Calculated properties

## Mg5SSe2Te2 (space group Imm2)
r2SCAN results
mean electron mass: 0.26 m_e

## CaNiO6Si2 (space group C2/c, #15), uniaxial [001] strain of -1%
rigid-ion Morse (force field) results
energy relative to the unstrained cell: 0.596 meV/atom
uniaxial stress, positive in tension: -1.714 GPa

## CaH2 (space group Fm-3m, #225)
PET-MAD-S 1.6 (machine-learned potential) results
remark: without LO-TO splitting
top optical phonon: 952 cm-1

## GaInO3 (space group C2/m, #12), under an applied pressure of 2 GPa
PBE results
volume: 12.0 Å³/atom
lab value: GaInO3 (P63/mmc) at ambient pressure: volume 11.42 Å³/atom (diffraction)

## O4ScTa (space group P-4m2, #115)
r2SCAN results
remark: doubtful: it includes the strain energy of another functional's geometry
energy of formation: -3.36 eV/atom

## Mg6O5S (space group P2/m, #10), uniaxial [010] strain of -1.5%
LDA results
mean electron mass: 0.31 m_e

## AuCs2F6Pt (space group Fm-3m, #225)
revPBE results
remark: doubtful: it includes the strain energy of another functional's geometry
energy of formation: -1.64 eV/atom

## NbS2, ultrathin sheet
LDA results
density of states within about 0.2 eV of the Fermi level: 0.880 states/eV per atom